formula; space group; theory; remark; result; measured
Lu11Ag9F42; P-6; HSE06 hybrid DFT; -; calculated least direct gap 4.70 eV; -
potassium hexafluoroantimonate(V) (KSbF6); No. 87; PBE0; -; "calculated least direct gap 8.86 eV; density 2.46 g/cm³; energy above competing phases -258 meV/atom"; KSbF6 (cubic, Ia-3): density 3.457 g/cm³
matlockite-type barium fluoride bromide; -; DFT (PBE); -; calculated least direct gap 4.87 eV; band gap 8.3 eV (excitation spectrum threshold)
LaLuAu2O4; No. 12; HSE06 hybrid DFT; -; "calculated least direct gap 3.66 eV; density 9.13 g/cm³"; -
cubanite (CuFe2S3); -; r2SCAN meta-GGA; -; calculated least direct gap 0.83 eV; -
phosphorus oxynitride (PON); No. 155; DFT (PBE); -; calculated least direct gap 4.53 eV; -
PmHO; No. 166; HSE06 hybrid DFT; 4f levels left out; calculated least direct gap 4.74 eV; -
La3Bi5O8Te4; No. 8; HSE06 hybrid DFT; -; calculated least direct gap 1.66 eV; -
MgCd3S4; No. 31; HSE06 hybrid DFT; -; calculated least direct gap 2.74 eV; -
CsYb2I4Cl; No. 140; r²SCAN+rVV10; -; calculated least direct gap 0.80 eV; -
Na3Cr4O12; No. 5; r²SCAN+U; -; calculated least direct gap 2.06 eV; -
Cs3MgBr4Cl; No. 140; HSE06 hybrid DFT; -; calculated least direct gap 5.51 eV; -
Cu2AlBS4; No. 121; HSE06 hybrid DFT; -; calculated least direct gap 2.57 eV; -
K5As2O4(N3)3; P1; HSE06 hybrid DFT; -; calculated least direct gap 5.04 eV; -
Ca(OH)Cl; P63mc; optB86b-vdW; -; calculated least direct gap 5.44 eV; -
nadorite (PbSbO2Cl); -; HSE06 hybrid DFT; -; calculated least direct gap 2.80 eV; -